Calculated properties

Calculations on ordered W0.75Mo0.25Se2 (space group Pmm2, no. 25) ((010) in-plane biaxial strain of -2%) with PBE+D3(BJ) yield a volume per atom of 19.1 Å3/atom.
Calculations on CoNi4Si10 (space group I4/mmm, no. 139) ((001) in-plane biaxial strain of +0.5%) with GFN1-xTB (tight binding) yield a volume per atom of 14.7 Å3/atom.
Calculations on brookite (titanium dioxide) with GFN1-xTB (tight binding) yield a volume per atom of 9.6 Å3/atom. As measured, TiO2 (Pbca) has a volume of 10.72 Å³/atom (diffraction).
With optB86b-vdW, we obtain for silica (SiO2) (space group Fddd, no. 70) a volume per atom of 13.9 Å3/atom. Experiment gives SiO2 (P3121) a volume of 12.62 Å³/atom (diffraction).
With GFN1-xTB (tight binding), we obtain for CaF2-type nickel disilicide ((111) in-plane biaxial strain of +3%) a volume per atom of 15.4 Å3/atom. As measured, unstrained NiSi2 (Fm-3m) has a volume of 13.17 Å³/atom (diffraction).
Calculations on VNbO4 (space group I-4m2, no. 119) (spin-restricted) with DFT (PBEsol) yield a volume per atom of 10.8 Å3/atom.
Calculations on GeSi2O6 (space group C2/c, no. 15) with PET-OMAD-S (machine-learned potential) yield a volume per atom of 10.9 Å3/atom.
With MACE-MPA-0 (machine-learned potential), we obtain for Ni2Cu3 (space group C2/m, no. 12) ((001) in-plane biaxial strain of -1%) a volume per atom of 11.4 Å3/atom.
Calculations on cubic strontium titanate (+1.6% uniaxial deformation along [111]) with DFT (PBE) yield a volume per atom of 12.3 Å3/atom. In the lab, unstrained SrTiO3 (Pm-3m) shows a volume of 11.91 Å³/atom (diffraction).
With GFN1-xTB (tight binding), we obtain for PbSi2N4 (space group P21/m) a volume per atom of 13.7 Å3/atom.
With PBE+D3(BJ), we obtain for WVS2Te2 (space group P3m1, no. 156) a volume per atom of 20.2 Å3/atom.
Calculations on 4H-Au (space group P63/mmc) with r2SCAN meta-GGA yield a volume per atom of 17.6 Å3/atom. As measured, Au (Fm-3m) has a volume of 16.88 Å³/atom (293 K, diffraction).
With PET-OMAD-S (machine-learned potential), we obtain for ordered HfSn0.5Si0.5O4 (space group I-4m2, no. 119) a volume per atom of 11.8 Å3/atom.
Calculations on GaAl2As3 (space group Imm2, no. 44) ((001) in-plane biaxial strain of +3%) with PET-MAD-S 1.6 (machine-learned potential) yield a volume per atom of 23.6 Å3/atom.
Calculations on NiAs-type scandium monotelluride (space group P63/mmc, no. 194) ((0001) in-plane biaxial strain of +1%) with DFT (PBEsol) yield a volume per atom of 24.8 Å3/atom.
Calculations on ordered W0.5Mo0.5SeTe (space group P-6m2, no. 187) ((0001) in-plane biaxial strain of +1.5%) with r2SCAN+D3(BJ) yield a volume per atom of 23.4 Å3/atom.
With r2SCAN meta-GGA, we obtain for AlB2-type WB2 (space group P6/mmm) a volume per atom of 8.8 Å3/atom. In the lab, it shows a volume of 8.03 Å³/atom (diffraction).
Calculations on La4O4SSe (space group P2/m, no. 10) ((001) in-plane biaxial strain of +3.6%) with DFT (PBEsol) yield a volume per atom of 20.4 Å3/atom.
With SevenNet-l3i5 (machine-learned potential), we obtain for ordered In1.5Al0.5O3 (space group R3, no. 146) ((0001) in-plane biaxial strain of +0.8%) a volume per atom of 12.1 Å3/atom.
Calculations on Sm-type lithium with BLYP yield a volume per atom of 19.5 Å3/atom. In experiments on Li (R-3m), the volume is 21.06 Å³/atom (20 K, diffraction).
Calculations on Ti2CuAl (space group P4/mmm, no. 123) ((001) in-plane biaxial strain of -0.5%) with EAM (force field) yield a volume per atom of 16.0 Å3/atom.
With PET-OMat-S (machine-learned potential), we obtain for Al2B2N3Sb (space group P3m1, no. 156) a volume per atom of 11.4 Å3/atom.
Calculations on CoNiSi2 (space group Pmn21, no. 31) with GFN1-xTB (tight binding) yield a volume per atom of 12.8 Å3/atom.
With DFT (PBEsol), we obtain for indium antimonide (InSb) (space group P4/mmm, no. 123) a volume per atom of 26.5 Å3/atom. Measurements on InSb (F-43m) find a volume of 34.12 Å³/atom (diffraction).
With SevenNet-l3i5 (machine-learned potential), we obtain for NiCuSn8 (space group C222, no. 21) a volume per atom of 24.0 Å3/atom.
Calculations on ordered Sn0.25Ge0.75Te (space group C2/m, no. 12) with AM05 yield a volume per atom of 27.2 Å3/atom.
With DFT (PBEsol), we obtain for pyrochlore indium germanate a volume per atom of 10.6 Å3/atom. Experimentally, In2Ge2O7 (C2/m) has a volume of 12.73 Å³/atom (300 K, diffraction).
Calculations on SrHF (space group F-43m) (+1.5% biaxial strain in the (001) plane) with DFT (PBEsol) yield a volume per atom of 16.3 Å3/atom.
With PET-MAD-S 1.6 (machine-learned potential), we obtain for ordered Ga0.375Al0.625As (space group P3m1, no. 156) ((11-20) in-plane biaxial strain of +1.2%) a volume per atom of 23.3 Å3/atom.
Calculations on NbTiSiGe (space group Pmmm) (at 5 GPa) with DFT (PBEsol) yield a volume per atom of 15.1 Å3/atom.
Calculations on BaMn3SnO9 (space group P-6c2) with PBE+U yield a volume per atom of 16.4 Å3/atom.
Calculations on ordered CsPbCl1.5Br1.5 (space group P-4m2, no. 115) with MACE-MPA-0 (machine-learned potential) yield a volume per atom of 40.8 Å3/atom.